Ca3HgO (Pm-3m)
functional: optB86b-vdW
remark: doubtful
isotropic shear modulus μ (Hill approximation): 36.53 GPa
Young's modulus (Voigt–Reuss–Hill average): 89.86 GPa
C11: 92.81 GPa
C12: 36.75 GPa
Poisson's ratio (Hill): 0.230
longitudinal wave velocity of the polycrystalline aggregate: 4.533 km/s

WInO4 (Cmmm)
functional: MACE-MPA-0 (machine-learned potential)
remark: doubtful: it relaxed to a cell whose proportions differ from the given one's by over 8%
isotropic shear modulus μ (Hill approximation): 74.83 GPa
Young's modulus (Voigt–Reuss–Hill average): 197.4 GPa
Poisson's ratio (Hill): 0.319
longitudinal wave velocity of the polycrystalline aggregate: 5.973 km/s
polycrystalline shear wave velocity: 3.080 km/s
Debye temperature from elastic constants: 439.8 K

CuSbN2 (I-42d)
functional: PBEsol+D3
isotropic shear modulus μ (Hill approximation): 35.21 GPa
Young's modulus (Voigt–Reuss–Hill average): 97.32 GPa
C11: 156.7 GPa
C12: 123.3 GPa
C13: 124.4 GPa
C33: 187.4 GPa

Sc2CoCrO6 (R-3)
functional: SevenNet-l3i5 (machine-learned potential)
isotropic shear modulus μ (Hill approximation): 59.91 GPa
Young's modulus (Voigt–Reuss–Hill average): 154.3 GPa
C11: 259.4 GPa
C12: 126.5 GPa
C13: 64.65 GPa
C33: 140.1 GPa

YWO4 (Cmmm)
functional: SevenNet-l3i5 (machine-learned potential)
isotropic shear modulus μ (Hill approximation): 64.17 GPa
Young's modulus (Voigt–Reuss–Hill average): 170.6 GPa
Poisson's ratio (Hill): 0.329
longitudinal wave velocity of the polycrystalline aggregate: 6.072 km/s
polycrystalline shear wave velocity: 3.066 km/s
Debye temperature from elastic constants: 428.2 K

PbFe2F6 (P-31m)
functional: SevenNet-l3i5 (machine-learned potential)
remark: doubtful: it relaxed to a cell whose proportions differ from the given one's by over 8%
isotropic shear modulus μ (Hill approximation): 17.00 GPa
Young's modulus (Voigt–Reuss–Hill average): 46.61 GPa
C11: 87.35 GPa
C12: 55.76 GPa
C13: 50.66 GPa
C33: 64.54 GPa

KCuF6 (R-3)
functional: HSE
isotropic shear modulus μ (Hill approximation): 5.42 GPa
Young's modulus (Voigt–Reuss–Hill average): 14.28 GPa
C11: 18.71 GPa
C12: 7.48 GPa
C13: 8.11 GPa
C33: 37.85 GPa

Ba3CaTi4O10 (I4/mmm), lattice fixed to that of Ba3EuTi4O10
functional: MACE-MPA-0 (machine-learned potential)
isotropic shear modulus μ (Hill approximation): 49.33 GPa
Young's modulus (Voigt–Reuss–Hill average): 128.9 GPa
C11: 249.9 GPa
C12: 75.00 GPa
C13: 67.66 GPa
C33: 130.5 GPa

CoNiB (Aem2)
functional: PET-OMat-S (machine-learned potential)
isotropic shear modulus μ (Hill approximation): 106.3 GPa
Young's modulus (Voigt–Reuss–Hill average): 280.6 GPa
Poisson's ratio (Hill): 0.320
longitudinal wave velocity of the polycrystalline aggregate: 6.995 km/s
polycrystalline shear wave velocity: 3.602 km/s
Debye temperature from elastic constants: 584.4 K

Ga7PAs2Sb4 (R3m)
functional: PET-OMAD-S (machine-learned potential)
isotropic shear modulus μ (Hill approximation): 29.52 GPa
Young's modulus (Voigt–Reuss–Hill average): 75.04 GPa
C11: 97.87 GPa
C12: 34.82 GPa
C13: 28.93 GPa
C33: 110.5 GPa

CaTiCl6 (R-3)
functional: LDA
isotropic shear modulus μ (Hill approximation): 15.68 GPa
Young's modulus (Voigt–Reuss–Hill average): 41.05 GPa
C11: 58.33 GPa
C12: 22.07 GPa
C13: 26.14 GPa

IrRh6Cd (P4/mmm)
functional: r²SCAN
isotropic shear modulus μ (Hill approximation): 126.8 GPa
Young's modulus (Voigt–Reuss–Hill average): 324.7 GPa
C11: 389.7 GPa
C12: 183.8 GPa
C13: 179.3 GPa
C33: 357.6 GPa

ScTi2As (Cmcm), lattice fixed to that of ScZr2As
functional: MACE-MPA-0 (machine-learned potential)
isotropic shear modulus μ (Hill approximation): 35.45 GPa
Young's modulus (Voigt–Reuss–Hill average): 81.07 GPa
Poisson's ratio (Hill): 0.144
longitudinal wave velocity of the polycrystalline aggregate: 4.474 km/s
polycrystalline shear wave velocity: 2.886 km/s
Debye temperature from elastic constants: 341.7 K

SrCa3Au4 (P3m1)
functional: PET-OMat-S (machine-learned potential)
isotropic shear modulus μ (Hill approximation): 5.50 GPa
Young's modulus (Voigt–Reuss–Hill average): 15.52 GPa
C11: 57.26 GPa
C12: 47.06 GPa
C13: 17.07 GPa
C33: 25.96 GPa

strontium aluminum niobate (P4/mmm)
functional: SevenNet-l3i5+D3(BJ) (machine-learned potential)
isotropic shear modulus μ (Hill approximation): 99.88 GPa
Young's modulus (Voigt–Reuss–Hill average): 250.1 GPa
C11: 345.0 GPa
C12: 105.9 GPa
C13: 102.0 GPa
C33: 231.3 GPa

Ag2Li2TiS4 (Aem2)
functional: PET-OMat-S (machine-learned potential)
isotropic shear modulus μ (Hill approximation): 14.72 GPa
Young's modulus (Voigt–Reuss–Hill average): 38.24 GPa
largest normal-mode wavenumber at the simulation cell's Brillouin-zone center: 457.9 cm-1
energy relative to the ordered I-42m structure: -18.47 meV/atom
Poisson's ratio (Hill): 0.299
longitudinal wave velocity of the polycrystalline aggregate: 3.843 km/s

Li9NTe3 (Pm-3m)
functional: BEEF-vdW
isotropic shear modulus μ (Hill approximation): 27.24 GPa
Young's modulus (Voigt–Reuss–Hill average): 65.32 GPa
C11: 69.12 GPa
C12: 19.73 GPa
C44: 29.08 GPa

TaFeIrNi (Pmmm)
functional: PET-OMat-S (machine-learned potential)
isotropic shear modulus μ (Hill approximation): 113.9 GPa
Young's modulus (Voigt–Reuss–Hill average): 288.9 GPa
Poisson's ratio (Hill): 0.269
longitudinal wave velocity of the polycrystalline aggregate: 4.893 km/s
polycrystalline shear wave velocity: 2.752 km/s
Debye temperature from elastic constants: 383.2 K

calcium orthosilicate (I4/mmm), pressure: 16 GPa
functional: GGA-PBEsol
isotropic shear modulus μ (Hill approximation): 130.2 GPa
Young's modulus (Voigt–Reuss–Hill average): 330.5 GPa
C11: 401.4 GPa
C12: 144.1 GPa
C13: 154.9 GPa
observed: Ca2SiO4 (phase not stated) at ambient pressure: Young's modulus = 140 GPa

TaInF3 (Pm-3m)
functional: MACE-MPA-0 (machine-learned potential)
isotropic shear modulus μ (Hill approximation): 13.49 GPa
Young's modulus (Voigt–Reuss–Hill average): 38.84 GPa
C11: 194.0 GPa
C12: 63.51 GPa
C44: 0.39 GPa
largest normal-mode wavenumber at the simulation cell's Brillouin-zone center: 466.7 cm-1

LaTi7O12 (Im-3)
functional: MACE-MPA-0 (machine-learned potential)
isotropic shear modulus μ (Hill approximation): 44.65 GPa
Young's modulus (Voigt–Reuss–Hill average): 125.5 GPa
C11: 323.9 GPa
C12: 169.3 GPa
C44: 30.40 GPa
Poisson's ratio (Hill): 0.405

CuGeSbSe (R3m)
functional: MACE-MPA-0 (machine-learned potential)
isotropic shear modulus μ (Hill approximation): 19.58 GPa
Young's modulus (Voigt–Reuss–Hill average): 51.83 GPa
C11: 79.91 GPa
C12: 36.33 GPa
C13: 28.34 GPa
C33: 95.42 GPa

Hf6GaAs2 (P3)
functional: MACE-MPA-0 (machine-learned potential)
isotropic shear modulus μ (Hill approximation): 61.79 GPa
Young's modulus (Voigt–Reuss–Hill average): 161.1 GPa
C11: 202.5 GPa
C12: 98.16 GPa
C13: 109.3 GPa
C33: 192.8 GPa

Zr3N (P6322)
functional: r²SCAN
isotropic shear modulus μ (Hill approximation): 66.04 GPa
Young's modulus (Voigt–Reuss–Hill average): 171.5 GPa
C11: 227.7 GPa
C12: 110.6 GPa
C13: 85.35 GPa
C33: 256.8 GPa

Cd2AsN3 (Cmc21)
functional: MACE-MPA-0 (machine-learned potential)
isotropic shear modulus μ (Hill approximation): 34.41 GPa
Young's modulus (Voigt–Reuss–Hill average): 93.03 GPa
Poisson's ratio (Hill): 0.352
longitudinal wave velocity of the polycrystalline aggregate: 4.850 km/s
polycrystalline shear wave velocity: 2.319 km/s
Debye temperature from elastic constants: 316.4 K

zinc iron oxide (Imma)
functional: SevenNet-l3i5 (machine-learned potential)
isotropic shear modulus μ (Hill approximation): 56.80 GPa
Young's modulus (Voigt–Reuss–Hill average): 149.8 GPa
Poisson's ratio (Hill): 0.319
longitudinal wave velocity of the polycrystalline aggregate: 6.449 km/s
polycrystalline shear wave velocity: 3.325 km/s
Debye temperature from elastic constants: 496.4 K
observed: ZnFe2O4 (Fd-3m): shear modulus = 62.5 GPa (single crystal, Hill average of ultrasonic elastic constants of Watanabe et al.), longitudinal speed of sound = 6.918 km/s (single crystal, Hill average of ultrasonic elastic constants of Watanabe et al.), transverse speed of sound = 3.743 km/s (Hill average of ultrasonic elastic constants of Li et al.), Debye temperature = 565.6 K (from elastic constants, from ultrasonic elastic constants of Li et al.)

Zn2HgS2Te (Cm), lattice fixed to that of Cd2HgS2Te
functional: GGA-PBEsol
isotropic shear modulus μ (Hill approximation): 21.06 GPa
Young's modulus (Voigt–Reuss–Hill average): 50.10 GPa
Poisson's ratio (Hill): 0.189
longitudinal wave velocity of the polycrystalline aggregate: 3.252 km/s
polycrystalline shear wave velocity: 2.013 km/s
Debye temperature from elastic constants: 218.0 K

Ni2AuCuSn4 (P-31m)
functional: PET-OMat-S (machine-learned potential)
isotropic shear modulus μ (Hill approximation): 33.87 GPa
Young's modulus (Voigt–Reuss–Hill average): 90.66 GPa
largest normal-mode wavenumber at the simulation cell's Brillouin-zone center: 240.0 cm-1
energy relative to the ordered P-3m1 structure: 5.646 meV/atom
Poisson's ratio (Hill): 0.339
longitudinal wave velocity of the polycrystalline aggregate: 3.882 km/s

Gd3In5O12 (Ia-3d)
functional: GGA-PBEsol
isotropic shear modulus μ (Hill approximation): 53.45 GPa
Young's modulus (Voigt–Reuss–Hill average): 141.9 GPa
C11: 204.8 GPa
C12: 102.7 GPa
C44: 55.12 GPa
largest local spin magnetic moment μ_spin: 6.897 Bohr magnetons

Cs4KCuO2Se (P4/mmm)
functional: GGA-PBEsol
isotropic shear modulus μ (Hill approximation): 8.08 GPa
Young's modulus (Voigt–Reuss–Hill average): 21.62 GPa
C11: 39.04 GPa
C12: 9.83 GPa
C13: 13.35 GPa

Hf2PtS6 (P-3m1)
functional: rev-vdW-DF2
isotropic shear modulus μ (Hill approximation): 29.84 GPa
Young's modulus (Voigt–Reuss–Hill average): 72.44 GPa
C11: 156.8 GPa
C12: 35.12 GPa
C13: 12.95 GPa

Ni2PbGa2 (P63/mmc)
functional: MACE-MPA-0 (machine-learned potential)
isotropic shear modulus μ (Hill approximation): 26.67 GPa
Young's modulus (Voigt–Reuss–Hill average): 71.78 GPa
C11: 97.42 GPa
C12: 65.36 GPa
C13: 64.12 GPa
C33: 119.8 GPa